DFT (r2SCAN) run on wurtzite-stannite Cu2MgSiS4 finished: computed least direct gap = 2.18 eV; vs lab value: band gap 3.2 eV (powder, UV/Vis/NIR diffuse reflectance)
revPBE+D3 run on cubic Fe2MnGa [Fm-3m] finished: lattice constant a = 5.629 Å
G0W0@PBE run on Ag2In2GeSe6 [Cc], on the r2SCAN+rVV10 structure finished: computed least direct gap = 1.26 eV; vs lab value: band gap 1.55 eV (300 K, optical absorption edge)
DFT (r2SCAN) run on olivine Cd2GeO4 finished: formation energy = -1.57 eV/atom
r2SCANh run on ottemannite Sn2S3 [Pnma] finished: computed least direct gap = 1.66 eV
DFT (PBE) run on inverse Heusler Fe2CoSi [F-43m] finished: lattice constant a = 5.604 Å; vs lab value: a = 5.64 Å (polycrystal, 295 K, powder X-ray diffraction)
vdW-DF-cx run on B1 PbS finished: bulk modulus = 60 GPa; vs lab value: bulk modulus 62.8 GPa (rocksalt (B1))
rev-vdW-DF2 run on tetragonal PdPb2 [I4/mcm] finished: lattice constant a = 6.959 Å, lattice constant c = 5.886 Å; vs lab value: a = 6.849, c = 5.833 Å (CuAl2 type, X-ray diffraction)
vdW-DF3-opt2 run on MnSiO3 [P21/c] finished: bulk modulus = 84 GPa; vs lab value: bulk modulus 102 GPa (clinopyroxene P21/c)
LAK run on alpha-Sn finished: TO phonon at Γ = 176 cm⁻¹, LO phonon at Γ = 176 cm⁻¹; vs lab value: zone-centre TO phonon 200 cm⁻¹ (diamond, k = 0), zone-centre LO phonon 6 THz (α (diamond type))
hybrid DFT (HSE06) run on orthorhombic YNiGe3 [Cmmm] finished: Debye temperature = 410 K; vs lab value: Debye temperature 236 K (from the heat capacity, on a single crystal)
SCAN run on CdSc2S4 [Fd-3m] finished: formation energy = -1.82 eV/atom
r2SCAN0 run on anatase TiO2 (remark: the highest polar mode's) finished: TO phonon at Γ = 443 cm⁻¹
vdW-DF2 run on pseudo-hollandite TlCr5Se8 finished: volume = 24.0 Å³/atom; vs lab value: volume 20.76 Å³/atom (diffraction)
DFT (r2SCAN) run on tetragonal PdSn2 [I41/acd] finished: formation energy = -0.33 eV/atom; vs lab value: formation enthalpy -0.518 eV per atom (at 300 K, by direct drop calorimetry)
vdW-DF-cx run on cubic FeAl [Pm-3m] finished: isotropic shear modulus = 107 GPa, isotropic Young's modulus = 270 GPa, isotropic Poisson's ratio = 0.260, elastic constant C11 = 275 GPa, elastic constant C12 = 144 GPa, elastic constant C13 = 144 GPa; vs lab value: Young's modulus 260 GPa
r2SCAN+D3 run on CoSb2O6 [P42/mnm] finished: lattice constant a = 4.648 Å, lattice constant c = 9.311 Å; vs lab value: a = 4.649, c = 9.276 Å (powder, neutron diffraction)
r2SCAN-L run on hexagonal NbSi2 finished: formation energy = -0.43 eV/atom; vs lab value: formation enthalpy -161 kJ/mol (give or take 0.017, at 298 K)
r2SCANh run on β-K2SO4-type Tl2SeO4 finished: elastic constant C33 = 27.7 GPa, elastic constant C44 = 5.4 GPa, elastic constant C66 = 8.7 GPa
SCAN run on hcp Hf finished: volume = 21.5 Å³/atom; vs lab value: volume 22.38 Å³/atom (diffraction)
hybrid DFT (HSE06) run on rhombohedral SbI3 [R-3] finished: lattice constant a = 7.777 Å, lattice constant c = 22.568 Å; vs lab value: a = 7.485, c = 20.93 Å (trigonal (red), AsI3 type, 298 K, X-ray powder diffraction)
RPBE run on monoclinic Cs2ZnGe3S8 [P21/c] (remark: it relaxed far from the starting structure) finished: volume = 34.4 Å³/atom; vs lab value: volume 27.55 Å³/atom (293 K, diffraction)
HSEsol run on orthorhombic Cs2Ba3(P2O7)2 [P212121] finished: formation energy = -2.81 eV/atom
r2SCAN, harmonic run on tetragonal CaWO4 finished: highest phonon at Γ with LO-TO splitting = 925 cm⁻¹